Simulation summary

In experiments on NiWO4 (P2/c), the formation enthalpy is -1128.8 kJ/mol, or -1.9499 eV/atom (monoclinic, 298 K). According to r2SCAN+rVV10, wolframite nickel(II) tungstate has a formation energy of -2.03 eV per atom.
At the DFT-r2SCAN level, In2Hf4N3 (R-3m) shows a calculated band gap of 0.00 eV.
At the r2SCAN+U level, Mo3O8 (C2/m) shows a largest atomic moment of 1.03 μB, a magnetisation of 0.00 T and a lead of parallel spins over the best other order of -23 meV per magnetic atom.
According to evGW0 from r2SCAN, Ga5O6N (P6_3mc) has a least direct gap by evGW0 of 4.90 eV.
At the DFT-r2SCAN level, Ba3Al4Sb2Si4O22 (P-3) shows a bulk modulus of 90 GPa.
When GaS (P63/mmc) is measured, the volume is 21.57 Å³/atom (diffraction). At the DFT-r2SCAN level, 2H-gallium(II) sulfide shows a volume of 22.6 Å³ per atom.
At the DFT-r2SCAN level, SrThRh2 (Pmmn) shows a density of 8.78 g/cm³, an energy above competing phases of 0 meV/atom and a states at Fermi level of 0.37 per eV per atom.
At the r2SCAN with independent particles and HSE06's gap level, Li8Sr3Ca3CuP3N12 (P21) (gap: HSE06, wavelength: 589, thickness: 500) shows a spread of the onset of absorption between polarisations of 0.39 eV, an absorption coefficient at 589 nm of 0.00 per μm, a limiting solar efficiency of a film 500 nm thick of 1.2 %, an electronic permittivity by independent particles of 4.50 and a Abbe number of 19.0.
According to DFT-r2SCAN, ThNi2Si2 (I4/mmm) has a mean energy of a set of vacancies of 2.09 eV.
At the DFT-HSE06 level, Na2SrTeI2 (Ibam) shows a calculated band gap of 3.62 eV.
At the r2SCAN+rVV10 level, the aragonite-type lanthanum borate(010) surface (remark: about 1.3 eV less on a face of like energy) shows a semilocal ionisation energy of 7.14 eV and a semilocal electron affinity of 1.82 eV.
At the DFT-r2SCAN level, GaTeCl (Pnnm) shows a formation energy of -0.86 eV per atom.
At the DFT-PBEsol level, LaZr2N3 (Immm) shows a magnetic moment of 0.00 μB per atom.
According to DFT-r2SCAN, the SrRuGe3(100) surface (I4mm) has a work function of 3.78 eV.
At the DFT-r2SCAN level, Co2OsGe4Te2 (Pbca) shows a calculated least direct gap of 0.12 eV.
At the DFT-r2SCAN level, Sr5Bi3O12 (P-1) shows a magnetic moment of 0.00 μB per atom.